Calculated properties

LiAsSe2 (space group C2/m) was studied in DFT-PBEsol, where its lowest optical phonon at the zone centre (negative if imaginary) equals 68.34 cm⁻¹. Within DFT-PBEsol, a neutral In-on-Co antisite defect in shandite-type In2Co3S2 (calculated in a cell of 28 atoms) is found to have a largest shift of a host atom of 0.535 Å. In4GaAlP6 (indium gallium aluminum phosphide) (space group Cm) was studied in PET-OMAD-S (machine-learned potential), where its shear modulus (Hill average) equals 34.18 GPa, its Young's modulus (Hill average) equals 88.21 GPa, its highest zone-centre vibration of the computed cell equals 399.9 cm⁻¹, its Poisson's ratio (Hill average) equals 0.290, its Vickers hardness (empirical estimate) equals 5.162 GPa and its longitudinal speed of sound in a polycrystal equals 5.156 km/s. Neutral interstitial Li in griceite (LiF) (54-atom host supercell, Li-rich regime) was studied in DFT (LDA) (remark: doubtful: it includes the strain energy of another functional's geometry), where its formation energy equals 4.76 eV. A Zn-for-Al substitution (site 1 of 3) in GaAl3O6 (gallium aluminum oxide) (space group R3) (1-in-12 replacement) was studied in PBE+D3(BJ), where its net spin moment of the cell equals 1 μB and its largest spin moment on one atom equals 0.113 μB. Within r2SCAN+rVV10, HfZr3C4 (hafnium zirconium carbide) (space group I4/mmm) is found to have a calculated band gap of 0.00 eV. A Zn-for-In substitution in CuPt-type GaInAs2 (1-in-7 replacement) was studied in revPBE, where its calculated gap between filled and empty levels equals 0.000 eV. Within DFT-PBE, zincite (ZnO) is found to have a volume of 12.3 Å³ per atom. Measurements on it find a volume of 11.90 Å³/atom (298 K, diffraction). A free-standing 2D crystal of Bi2STe2 was studied in DFT-PBEsol, where its lattice constant a equals 4.217 Å, its mean distance to the nearest neighbour equals 2.996 Å, its height between the outermost atoms equals 7.006 Å and its mean distance from S to its 6 nearest neighbours equals 2.981 Å. Within PET-OMat-S (machine-learned potential), a neutral Se-on-Cu antisite (site 1 of 3) in CuNiSe2 (space group P3m1) (36-atom cell, from the pure elements) is found to have a formation energy of 0.93 eV. Within revPBE, ZrPtSi (zirconium platinum silicide) (space group Pnma) is found to have a calculated band gap of 0.00 eV. Within DFT-PBE, a (100)-oriented surface of löllingite-type RuAs2 (slab thickness = 10.9 Å) is found to have a surface energy of 1.93 J/m². Within HSEsol, a (11-20)-oriented surface of Mg2CdZn2S5 (magnesium cadmium zinc sulfide) (space group R3m) (slab thickness = 7.9 Å) is found to have an electron affinity of 3.29 eV. Within DFT (r2SCAN), ZnHg4CdSe3Te3 (space group Cm) is found to have a volume of 31.2 Å³ per atom. Within DFT (r2SCAN), a (11-20)-oriented surface of Cd4S3Te (space group R-3m) (slab thickness = 5.8 Å) is found to have a work function of 5.01 eV. A (001)-oriented surface of Ta-W compound TaW2 (space group Fmmm) (slab thickness = 20.2 Å) was studied in DFT-PBE, where its density of states within about 0.2 eV of the Fermi level equals 0.545 states/eV per atom. Within revTPSS, a Ni-for-Ir substitution in Ir-Al compound IrAl3 (space group Pm-3m) (1-in-8 replacement) (remark: doubtful: it includes the strain energy of another functional's geometry) is found to have a substitution energy of 1.03 eV. Pb4Si5Ge3 (space group P3m1) was studied in DFT-PBE, where its density equals 5.871 g/cm³, its mean distance to the nearest neighbour equals 2.535 Å, its lattice constant a equals 4.264 Å, its lattice constant c equals 21.33 Å, its mean distance from Ge to its 4 nearest neighbours equals 2.567 Å and its mean distance from Si to its 4 nearest neighbours equals 2.602 Å. Within DFT-PBEsol, a (0001)-oriented surface of β-Si3N4 (space group P63/m) (slab thickness = 5.8 Å) is found to have a surface energy of 2.77 J/m². When Si3N4 (phase not stated) is measured, the mean surface energy is 1.8 J/m² (powder, clean, not oxidised). Within WC, BN (space group P-6m2) is found to have an electron effective mass of 0.84 electron masses. ZnMgSSe (space group P3m1) was studied in hybrid DFT (HSE06), where its calculated widest gap near the Fermi level equals 2.824 eV and its calculated gap between filled and empty levels equals 2.824 eV. Within SCAN, a neutral Ba vacancy defect in Ba-Hg compound BaHg (space group Pm-3m) (32-atom host supercell, Ba-rich regime) (remark: doubtful: it includes the strain energy of another functional's geometry) is found to have a formation energy of 1.97 eV. NbSeSBr2 (space group C2/m) was studied in MACE-MPA-0+D3(BJ) (machine-learned potential) (remark: without LO-TO splitting), where its highest zone-center phonon equals 440 cm⁻¹. Bi2Sb2Se3STe2 (space group Pm) was studied in PET-MAD-S 1.6+D3(BJ) (machine-learned potential), where its volume equals 29.2 Å³ per atom.